DFT results

## Ga2Al2Se5S (Cm)
DFT-PBEsol results
atomic volume: 21 Å^3/atom

## PbGa2O4 (lead gallium oxide) (Ama2)
DFT-PBEsol results
atomic volume: 15 Å^3/atom
measured: volume = 15.07 Å³/atom (diffraction)

## HfTa2Nb2C5 (Imm2)
DFT (r2SCAN) results
atomic volume: 11 Å^3/atom

## In2AlAsSb2 (P3m1)
DFT-PBE results
atomic volume: 32 Å^3/atom

## cubic K2SiF6
DFT-PBEsol results
atomic volume: 15 Å^3/atom
measured: volume = 14.99 Å³/atom (diffraction)

## cuprite Cu2O
DFT-PBE results
atomic volume: 13 Å^3/atom
measured: volume = 12.96 Å³/atom (diffraction)

## CdMg4ZnSe6 (P3m1)
r2SCAN+D4 results
atomic volume: 26 Å^3/atom

## MgZnSi2O6 (C2/c)
DFT-PBEsol results
atomic volume: 11 Å^3/atom

## Rb2Au2I3Cl3 (P1)
DFT-PBEsol results
atomic volume: 34 Å^3/atom

## PbGeSi4C4Sn2 (Cm)
DFT-PBEsol results
atomic volume: 17 Å^3/atom

## Mg3P2 (magnesium phosphide) (Pn-3m)
PET-MAD-S 1.6 (machine-learned potential) results
atomic volume: 21 Å^3/atom
measured: volume = 20.75 Å³/atom (diffraction)

## YTi2Si2 (P-3m1)
PET-OMat-S (machine-learned potential) results
atomic volume: 21 Å^3/atom

## Ba6N2BiAs (Fm-3m)
PET-MAD-S 1.6+D3(BJ) (machine-learned potential) results
atomic volume: 32 Å^3/atom

## PdPtGe2 (palladium platinum germanide) (Pmn2_1)
DFT-PBEsol results
atomic volume: 16 Å^3/atom

## ZrCuSiP (P4/nmm)
MACE-MPA-0 (machine-learned potential) results
atomic volume: 15 Å^3/atom

## AlCu (R-3m)
DFT-PBE results
atomic volume: 14 Å^3/atom
measured: AlCu (C2/m): volume = 14.03 Å³/atom (diffraction)

## Ga3AsSb2 (Imm2)
MACE-MPA-0 (machine-learned potential) results
atomic volume: 28 Å^3/atom

## Au6SbAsS6 (R3)
SevenNet-l3i5 (machine-learned potential) results
atomic volume: 24 Å^3/atom

## BaSr2CdGe4Si (Cm)
PET-MAD-S 1.6 (machine-learned potential) results
atomic volume: 26 Å^3/atom

## tetragonal SnF2
DFT-PBEsol results
atomic volume: 18 Å^3/atom
measured: SnF2 (P212121): volume = 18.11 Å³/atom (diffraction)

## MoGeSi (I4mm)
DFT-PBE results
atomic volume: 14 Å^3/atom

## InAl2Ga3N6 (Cm)
MACE-MPA-0 (machine-learned potential) results
atomic volume: 12 Å^3/atom

## Ga5NP3As (Imm2)
DFT-PBEsol results
atomic volume: 19 Å^3/atom

## Sc3Al2InN6 (scandium aluminum indium nitride) (Cm)
SevenNet-0 (machine-learned potential) results
atomic volume: 11 Å^3/atom

## Na4ZnHg3As4 (I-42m)
DFT (r2SCAN) results
atomic volume: 23 Å^3/atom

## ordered AlAs0.5P0.5 (P4/mmm)
DFT-PBE results
atomic volume: 18 Å^3/atom

## SnPb3Ge4Si4 (Cm)
DFT (r2SCAN) results
atomic volume: 27 Å^3/atom

## cubic SrHfO3 (Pm-3m)
DFT-PBE results
atomic volume: 14 Å^3/atom

## K2NiO2 (potassium nickel oxide) (I4/mmm)
DFT-PBE results
atomic volume: 21 Å^3/atom
measured: volume = 20.06 Å³/atom (diffraction)

## AlIn3PAs2Sb (Amm2)
DFT-PBEsol results
atomic volume: 22 Å^3/atom

## Li2AlInW4O16 (C2)
DFT-PBE results
atomic volume: 11 Å^3/atom

## ordered Al0.75Ga0.25P (Pm)
PET-MAD-S 1.6 (machine-learned potential) results
atomic volume: 21 Å^3/atom